First-principles data

When PbTe [P63/mmc] is calculated with DFT-LDA (remark: without LO-TO splitting), the top zone-centre optical mode is 112 1/cm. In experiments on PbTe (rock salt, Fm-3m), the highest zone-centre phonon is 18 cm⁻¹ (5 K, optical spectroscopy).
When ZnMgCdSSe2 [Cc] (-1.5% [010] uniaxial strain) is calculated with HSE06 hybrid DFT, the calculated lowest direct bandgap is 2.693 eV.
When Pt3P2 [P-4m2] is calculated with DFT (PBEsol), the density of states within about 0.2 eV of the Fermi energy is 0.654 states/eV per atom, the direction-averaged Drude plasma frequency is 3.952 eV, the in-plane Drude plasma frequency is 4.009 eV, the c-axis Drude plasma frequency is 3.835 eV, the ρ × λ (directional average) is 14.27 10⁻¹⁶ Ω m² and the in-plane ρλ product is 15.32 10⁻¹⁶ Ω m².
We ran r2SCAN+SOC on Pd3Ga3Nb2 [C222] and found that its density of states within about 0.4 eV of the Fermi energy is 0.708 states/eV per atom.
We ran HSE06 hybrid DFT on Ca2SnGeSe4 [P2/m] and found that its ΔHf is -1.18 eV per atom.
When InCu2Rh3 [P4/mmm] is calculated with PET-OMat-S (machine-learned potential), the ΔHf is -0.03 eV per atom.
We ran optB88-vdW on ilmenite-type NbLiO3 [R-3] (-1% (11-20) biaxial strain) and found that its strain energy per atom is 1.132 meV/atom and its mean in-plane stress (negative in compression) is -1.606 GPa.
We ran DFT (PBEsol) on InAu2Ag [P4/mmm] and found that its mean atomic volume is 17.9 Å3/atom.